{"formula": "Sr2SnTiO6", "sg": "Pmm2, No. 25", "xc": "rSCAN", "remark": "doubtful: it includes the strain energy of another functional's geometry", "formation energy [eV/atom]": -3.0}
{"formula": "PdTeSe", "sg": "P3m1, No. 156", "case": "-1% biaxial strain in the (11-20) plane", "xc": "PBE+D3(BJ)", "density of states within about 0.2 eV of the Fermi level [states/eV per atom]": 0.482, "energy relative to the unstrained cell [meV/atom]": 1.619, "mean in-plane stress, positive in tension [GPa]": -1.091}
{"formula": "Hf5CN4", "sg": "I4/mmm, No. 139", "case": "-3% uniaxial strain along [110]", "xc": "PBE", "mean transverse strain [%]": 0.484}
{"formula": "SrSi2", "sg": "P4132", "case": "-4.5% biaxial strain in the (111) plane", "xc": "r2SCAN", "volume [Å³/atom]": 22, "experimental value": "unstrained SrSi2 (P4132): volume = 23.26 Å³/atom (diffraction)"}
{"formula": "ordered WSe1.25Te0.75", "sg": "Pm, No. 6", "xc": "LDA", "hole mass (harmonic mean over directions) [m_e]": 1.193}
{"formula": "BiVSe2Te2", "sg": "P2/m, No. 10", "xc": "LDA", "density of states within about 0.4 eV of the Fermi level [states/eV per atom]": 0.582, "largest spin moment on one atom [μB]": 0.733}
{"formula": "cubic perovskite CsCdF3", "case": "-2% uniaxial strain along [110]", "xc": "PET-MAD-S 1.6+D3(BJ) (machine-learned potential)", "energy relative to the unstrained cell [meV/atom]": 1.576, "uniaxial stress, positive in tension [GPa]": -1.396}
{"formula": "ordered Ge1.5Si1.5N4", "sg": "Imm2, No. 44", "case": "-1% biaxial strain in the (001) plane", "xc": "PBE", "remark": "doubtful", "hole mass (harmonic mean over directions) [m_e]": 0.779}